DFT results

According to DFT (PBEsol), tetragonal LiAg$_{5}$Sb$_{2}$O$_{8}$ (P-4) has an average volume per atom of 14.4 A^3/atom.

According to vdW-DF-C09, chalcopyrite AgAlS2 (I-42d) has an average volume per atom of 21.1 A^3/atom. Experiment gives AgAlS2 (I-42d) a volume of 20.80 Å³/atom (diffraction).

According to DFT-LDA, Ga2AlPTe3 (Cm) has an average volume per atom of 26.6 A^3/atom.

According to DFT (PBEsol), monoclinic K$_{3}$Sc$_{3}$Se$_{2}$STe$_{3}$ (Cm) (uniaxially strained by +1.6% along [100]) has an average volume per atom of 27.8 A^3/atom.

At the LAK level, Si4C3Ge (Pmm2) (at 12 GPa) shows an average volume per atom of 11.7 A^3/atom.

According to rVV10, orthorhombic PH$_{2}$F$_{3}$ (Cmcm) (pressurized to 1 GPa) has an average volume per atom of 10.6 A^3/atom.

According to BEEF-vdW, orthorhombic Zr$_{2}$TiCo$_{6}$Sn$_{3}$ (Immm) has an average volume per atom of 15.2 A^3/atom.

According to DFT (PBEsol), rhombohedral AlGaN$_{2}$ (R3m) (+1.6% (0001) biaxial strain) has an average volume per atom of 11.2 A^3/atom.

At the r2SCAN meta-GGA level, Y2Sc2AlN5 (R3m) (-1% uniaxial strain along [1-100]) shows an average volume per atom of 12.0 A^3/atom.

According to r2SCAN meta-GGA, orthorhombic Ti$_{2}$Pd$_{2}$LiAg (Amm2) has an average volume per atom of 15.5 A^3/atom.

At the DFT (PBEsol) level, rhombohedral SnPb$_{4}$Se$_{2}$Te$_{3}$ (R3m) shows an average volume per atom of 30.9 A^3/atom.

At the DFT-LDA level, chalcopyrite ZnSnAs$_{2}$ (-1% (001) biaxial strain) shows an average volume per atom of 24.0 A^3/atom. When unstrained ZnSnAs2 (I-42d) is measured, the volume is 25.04 Å³/atom (diffraction).

At the MS2 level, Pd7Zn (Fm-3m) shows an average volume per atom of 14.4 A^3/atom.

According to vdW-DF-cx, hexagonal Au$_{3}$Cu (P6$_{3}$/mmc) has an average volume per atom of 16.2 A^3/atom. Experiment gives Au3Cu (Pm-3m) a volume of 15.58 Å³/atom (diffraction).

According to PET-OMAD-S (machine-learned potential), cubic RhAsSe (P2$_{1}$3) has an average volume per atom of 17.3 A^3/atom.

At the MACE-MPA-0 (machine-learned potential) level, trigonal Cs$_{2}$RbI$_{3}$ (P-3m1) shows an average volume per atom of 56.2 A^3/atom.